Calculated properties

* Al3 Co1 (No. 123), +1.2% [100] uniaxial strain: PBE lowest ω_opt(Γ) (< 0 if imaginary) 90.88 cm⁻¹
* SnGeS2, sheet, -1.5% uniaxial strain in its plane, at right angles to a shortest lattice vector: PBE computed minimum vertical band gap 1.422 eV
* Fe3 Pb1 (No. 225): PBEsol electronic density of states near the Fermi level (within about 0.2 eV) 0.864 states/eV per atom, ⟨vF⟩ 3.281 10⁵ m/s, DOS spin polarization near EF -42.79 %, largest on-site spin moment 2.602 μB
* Bi1 La1 O6 Ru2 (No. 155): WC (remark: doubtful: it includes the strain energy of another functional's geometry) formation energy from the elements -1.56 eV per atom
* TiCoAl2 (P4/mmm): EAM (force field) lowest ω_opt(Γ) (< 0 if imaginary) 153.1 cm⁻¹
* Ba3HfTi2O9 (Cmm2): PBE hole eff. mass (directional harmonic avg.) 1.195 m₀
* Be1 Te4 Zn3 (No. 8), +2% [001] uniaxial strain: PBE0@PBE computed electronic band gap 3.04 eV
* Al1 In1 N2 (No. 166): vdW-DF-cx computed minimum vertical band gap 2.275 eV [experiment: Al0.5In0.5N (alloy, wurtzite, P63mc): optical gap = 2.56 eV (film, sputtered on sapphire, degenerate n-type 10^20-10^21 cm-3, Burstein-Moss shifted)]
* CsLiPb2Cl6 (P4/mmm), at 1.5 GPa: HSE06@PBE computed minimum vertical band gap 2.805 eV
* Ge1 O4 Zr1 (No. 113): rigid-ion Morse (force field) volume 11.1 Å³ per atom [experiment: Ge1 O4 Zr1 (I41/a): volume = 10.41 Å³/atom (diffraction)]
* Cd1 I1 Sb1 Sn1 (No. 59): RPBE (remark: doubtful: it includes the strain energy of another functional's geometry) formation energy from the elements -0.09 eV per atom
* C2 Ge1 Si2 Sn1 (No. 8): SCAN electronic density of states near the Fermi level (within about 0.2 eV) 0.087 states/eV per atom